Computed values

KB2C6 (Amm2), +1.5% uniaxial strain along [010]
functional: SevenNet-0 (machine-learned potential)
cell volume per atom: 14.2 Å^3/atom

cubic indium fluoride (Pm-3m), ε_biax = -1.2% in the (001) plane
functional: MACE-MPA-0 (machine-learned potential)
cell volume per atom: 18.2 Å^3/atom
measured: unstrained InF3 (R-3c): volume = 15.19 Å³/atom (diffraction)

cubic Ir3Ge7 (Im-3m), uniaxial strain ε = -0.5% along [001]
functional: DFT (PBEsol)
cell volume per atom: 16.3 Å^3/atom

orthorhombic Ba2SrTi3O9 (Cmmm)
functional: DFT (PBE)
cell volume per atom: 12.7 Å^3/atom

GeSc2Te4 (I-4m2)
functional: PET-OMAD-S (machine-learned potential)
cell volume per atom: 28.0 Å^3/atom

monoclinic CoCuAl5 (Cm), ε_biax = -0.5% in the (010) plane
functional: DFT (PBEsol)
cell volume per atom: 14.0 Å^3/atom

orthorhombic Ge2SnS2Se (Imm2)
functional: DFT-LDA
cell volume per atom: 21.2 Å^3/atom

monoclinic Ga2Al2N3As (Pm)
functional: DFT (PBEsol)
cell volume per atom: 13.2 Å^3/atom

orthorhombic La4Se3S2O2 (Amm2), under 1 GPa pressure
functional: AM05
cell volume per atom: 24.1 Å^3/atom

trigonal Ga3AlN4 (P3m1)
functional: DFT (PBEsol)
cell volume per atom: 11.1 Å^3/atom

Sn2Ge3Te5 (C2/m)
functional: DFT (PBE)
cell volume per atom: 29.6 Å^3/atom

monoclinic SnZnO2 (Pm), under 0.5 GPa pressure
functional: rev-vdW-DF2
cell volume per atom: 18.2 Å^3/atom

orthorhombic zinc selenate (Cmcm)
functional: SevenNet-l3i5 (machine-learned potential)
cell volume per atom: 12.9 Å^3/atom

RuZrMo4N6 (P3m1)
functional: MACE-MPA-0 (machine-learned potential)
cell volume per atom: 10.3 Å^3/atom

rhombohedral BaPbF4 (R-3m)
functional: r2SCAN meta-GGA
cell volume per atom: 18.4 Å^3/atom

trigonal TiMo3S5Te3 (P3m1)
functional: rev-vdW-DF2
cell volume per atom: 20.4 Å^3/atom